First-principles data

Zr3SiO8 (I-42m, no. 121), neutral zirconium-site vacancy (VZr) (4-fold site), 24-atom cell
functional: LAK
computed widest gap near the Fermi level: 2.851 eV
computed gap between filled and empty levels: 1.096 eV

RbGeO6I (P312, no. 149), neutral argon interstitial (Ar_i), 27-atom cell
functional: OFR2
computed widest gap near the Fermi level: 3.018 eV
computed gap between filled and empty levels: 3.018 eV

Hf2ZrSn2S10 (Cm)
functional: DFT (LDA)
computed widest gap near the Fermi level: 0.330 eV
computed gap between filled and empty levels: 0.330 eV

Al2ZnSe3Te (P1, no. 1), neutral antisite zinc on the selenium sublattice (ZnSe) (site 3 of 3), 35-atom cell
functional: DFT-HSE06
computed widest gap near the Fermi level: 1.677 eV
computed gap between filled and empty levels: 1.677 eV

Cs4HClBr2 (P2/m, no. 10), neutral antisite bromine on the chlorine sublattice (BrCl), 32-atom cell
functional: RS-DDH
computed widest gap near the Fermi level: 5.909 eV
computed gap between filled and empty levels: 5.909 eV

cubic pyrochlore Ta2Ca2O7, rhenium substituting for calcium (ReCa), 1 in 8
functional: HISS
computed widest gap near the Fermi level: 2.106 eV
computed gap between filled and empty levels: 2.106 eV
net spin moment of the cell: 5 μB
largest spin moment on one atom: 2.818 μB

Ga4ZnMgO8 (R3m, no. 160), neutral antisite zinc on the magnesium sublattice (ZnMg), 56-atom cell
functional: DFT-r2SCAN
computed widest gap near the Fermi level: 2.461 eV
computed gap between filled and empty levels: 2.461 eV
experimental value: undoped Zn0.5Mg0.5Ga2O4 (alloy, spinel, Fd-3m): optical gap 4.75 eV (single crystal, 298 K, direct, from α² extrapolation, optical absorption)

Ga3InTeSe3 (P1, no. 1)
functional: TPSSh
computed widest gap near the Fermi level: 1.250 eV
computed gap between filled and empty levels: 1.250 eV

scheelite-type BaWO4 (I41/a)
functional: HISS
computed widest gap near the Fermi level: 7.054 eV
computed gap between filled and empty levels: 7.054 eV

ilmenite SnCdO3, strontium substituting for cadmium (SrCd), 1 in 8
functional: DSH
computed widest gap near the Fermi level: 3.976 eV
computed gap between filled and empty levels: 3.976 eV
experimental value: undoped SnCdO3 (ilmenite, R-3): band gap 3.07 eV

CdP2 (Pna2_1, no. 33), iron substituting for cadmium (FeCd), 1 in 8
functional: DFT-HSE06
computed widest gap near the Fermi level: 1.822 eV
computed gap between filled and empty levels: 1.822 eV
net spin moment of the cell: 4 μB
largest spin moment on one atom: 3.545 μB
experimental value: undoped CdP2 (P43212): band gap 2.02 eV (single crystal, 293 K)

VNbTa2O10 (Amm2, no. 38), neutral oxygen-site vacancy (v_O) (site 4 of 6), 28-atom cell
functional: DFT-r2SCAN
remark: doubtful
computed widest gap near the Fermi level: 1.925 eV